Simulation summary

[MACE-MPA-0 (machine-learned potential)] Y4Sb3S (space group Pmm2), +0.5% biaxial strain in the (100) plane: energy relative to the unstrained cell = 0.488 meV/atom, mean in-plane stress, positive in tension = 0.531 GPa
[PET-OMat-S (machine-learned potential)] PbSiGe2 (space group Pmm2), -0.75% biaxial strain in the (001) plane: energy relative to the unstrained cell = 0.673 meV/atom, mean in-plane stress, positive in tension = -0.548 GPa
[PET-OMat-S (machine-learned potential)] Cr3Au5 (space group Cmmm) (remark: not the ground state): volume = 17 Å³/atom
[r²SCAN] A15-type V3Ge, +1.5% uniaxial strain along [110], other dimensions held: mean distance to the nearest neighbour = 2.441 Å, shortest distance from Ge to its first shell of neighbours = 2.656 Å, longest distance from Ge to its first shell of neighbours = 2.666 Å
[GGA-PBEsol] ordered W0.75Mo0.25O3 (space group I4mm), -1.2% uniaxial strain along [100]: onset of strong absorption (10 per μm) = 1.935 eV, reflectance at 589 nm = 21.50 %, refractive index at 589 nm = 2.611, refractive index at 193 nm = 1.510, extinction coefficient at 193 nm = 0.775
[Stillinger-Weber (force field)] Hg2Zn5Se7 (space group R3m): elastic constant C44 = 20.21 GPa, Poisson's ratio (Hill average) = 0.322, longitudinal speed of sound in a polycrystal = 3.881 km/s, transverse speed of sound in a polycrystal = 1.990 km/s, elastic Debye temperature = 229.4 K
[GGA-PBEsol] TaK2Cl6 (space group Fm-3m): volume = 26 Å³/atom; vs lab value: volume 27.72 Å³/atom (293 K, diffraction)
[HSE] KB2AsO6 (space group R-3): calculated band gap = 5.7 eV
[BEEF-vdW] MgVGaO4 (space group Imma): net moment = 0.3 μB/atom
[r²SCAN] Pb3Mg2S3Se2 (space group Imm2), -1% biaxial strain in the (001) plane: mean electron mass = 0.31 m_e
[MACE-MPA-0 (machine-learned potential)] Ru5Ir2Ni (space group R-3m): lowest optical phonon at the zone centre (negative if imaginary) = 55.11 cm⁻¹
[HSE] CuBiO2 (space group P63/mmc): calculated smallest direct gap = 2.734 eV, median energy of the optical transitions = 6.553 eV
[HSE] Al5Sb3Se3 (space group Pmm2), +1.6% uniaxial strain along [010]: lattice constant a = 4.161 Å, lattice constant b = 12.65 Å, lattice constant c = 5.993 Å, density = 3.879 g/cm³, mean distance to the nearest neighbour = 2.474 Å, shortest distance from Se to its first shell of neighbours = 2.327 Å
[MACE-MPA-0 (machine-learned potential)] Al3AgFe2 (space group P4/mmm): lowest optical phonon at the zone centre (negative if imaginary) = 77.24 cm⁻¹
[HISS] Zn4RhIrSr2 (space group Amm2): density of states within about 0.2 eV of the Fermi level = 0.416 states/eV per atom
[HSEsol] P2S2Se (space group R-3m): calculated smallest direct gap = 0.963 eV, hole mass (harmonic mean over directions) = 0.415 m_e